{"formula": "Ta2NbC3", "sg": "Immm", "xc": "GGA-PBE", "volume [Å³/atom]": 11.2}
{"formula": "Ru2CuAg", "sg": "P2/m", "xc": "PET-OMAD-S (machine-learned potential)", "volume [Å³/atom]": 13.7}
{"formula": "NaTaS2O", "sg": "P4/mmm", "xc": "DFT-LDA", "volume [Å³/atom]": 17.8}
{"formula": "Fe2CoPd", "sg": "P4/mmm", "xc": "GGA-PBEsol", "volume [Å³/atom]": 12.2}
{"formula": "YCuOTe", "sg": "P3m1", "xc": "GGA-PBE", "volume [Å³/atom]": 21.5}
{"formula": "Fe2NiNO", "sg": "I4mm", "xc": "GGA-PBE", "volume [Å³/atom]": 10.2}
{"formula": "WIrO4", "sg": "P-421m", "xc": "CHGNet 0.3.0 (machine-learned potential)", "volume [Å³/atom]": 11.6}
{"formula": "Cr2In", "sg": "I4/mmm", "xc": "r²SCAN", "volume [Å³/atom]": 14.3}
{"formula": "Mg2Cd2SnSiO8", "sg": "Imm2", "xc": "r²SCAN", "volume [Å³/atom]": 11.7}
{"formula": "ZrSe3", "sg": "P21/m", "xc": "PBE+D3(BJ)", "volume [Å³/atom]": 23.0, "experiment": "volume 23.89 Å³/atom (diffraction)"}
{"formula": "B3P2N", "sg": "Cmc21", "xc": "GGA-PBEsol", "volume [Å³/atom]": 9.4}
{"formula": "OsFe3B4", "sg": "Pm", "xc": "GGA-PBE", "volume [Å³/atom]": 8.6}